Al2 Mg1 N4 Si1 (I-42m); r²SCAN+rVV10; calculated band gap: 3.77 eV
MnP-type FeAs; r2SCAN; B0: 95 GPa; vs experiment: bulk modulus 113.5 GPa (orthorhombic MnP-type, powder, 300 K, x-ray diffraction in diamond anvil cell)
Cd1 F6 Fe1 Li1 (P-31c); r²SCANh; calculated band gap: 4.43 eV
Mn13Si3 (P4mm); r2SCAN (remark: the magnetic order is undecided); maximum local moment m_max: 3.63 μB; magnetisation μ0M: 0.00 T; absolute value of the spin polarization at EF: 0.00 %
Fe9O10 (P-1); r²SCAN+U+rVV10; calculated min. direct gap: 1.33 eV
Co1 Zn1 (P4/mmm); r2SCAN; maximum local moment m_max: 1.82 μB; magnetisation μ0M: 0.00 T; absolute value of the spin polarization at EF: 0.00 %; FM stabilisation energy against the most favourable competing order: -34 meV per magnetic atom
Nb2Cr2C3 (C2/m); PBEsol; atomic volume: 10.7 Å³/atom
Fe1 S6 Ta2 (P1); r²SCAN+U; maximum local moment m_max: 3.51 μB; magnetisation μ0M: 0.00 T; FM stabilisation energy against the most favourable competing order: -4 meV per magnetic atom
stannite CuZn2GaSe4 (I-42m), (001) surface; r2SCAN; surface energy γ: 0.57 J/m^2
La6 Mo1 O12 (R-3); r2SCAN; atomic volume: 16.0 Å³/atom
As3 Rb1 Zn4 (P4/mmm), (1 0 2)-oriented surface; r2SCAN; surface energy γ: 0.34 J/m^2
Fe(C4H8O2)Cl2·2H2O (P21/c); HSE06; calculated band gap: 4.10 eV
Ga2 Ir3 Th1 (P6/mmm); r2SCAN; ΔEf: -0.79 eV atom⁻¹
Al2 As2 K2 O7 (P-3m1); r2SCAN; atomic volume: 16.3 Å³/atom
Al1 Ge2 La1 Li1 (I-4m2); derived from ABINIT (r²SCAN) and from the RPA on formation and cohesion (on r²SCAN's orbitals); RPA correction to the DFT formation energy: 0.036 eV atom⁻¹
BaCu4O4 (P4/nbm); r2SCAN (remark: the magnetic order is undecided); magnetic moment per atom: 0.22 μB per atom
6H-BaTcO3 (P63/mmc); PET-OMat corrected by r²SCAN, by classical dynamics; average coefficient of linear thermal expansion between 300 K and 1200 K from MD simulations using a DFT-corrected machine-learning potential: 10.6 ppm/K
Bi2(SeO3)2(SeO4) (C2/c); r²SCAN+rVV10; B0: 43 GPa
HgBeTe2 (I-42d); AMSET (on r²SCAN's bands); electron mobility (μe) of the cell's absorber: 69.0 cm² V⁻¹ s⁻¹; hole mobility μp in the solar cell: 51.6 cm² V⁻¹ s⁻¹
MnC4N4H20Te2 (C2/c); r²SCAN+rVV10; maximum local moment m_max: 4.23 μB; magnetisation μ0M: 0.00 T; FM stabilisation energy against the most favourable competing order: -3 meV per magnetic atom
Ti1 V3 (Fm-3m); r2SCAN; magnetic moment per atom: 0.22 μB per atom
hP12-WB2 (P63/mmc), (10-12) surface; r2SCAN; surface energy γ: 2.44 J/m^2
Cu1 Ga2 Sc3 (P-3m1), (01-14)-oriented surface; r2SCAN; work function: 3.93 eV
beta-Si3N4 (P63/m); r2SCAN; B0: 255 GPa; vs experiment: bulk modulus 220 GPa (β, ceramic, isotropic polycrystal)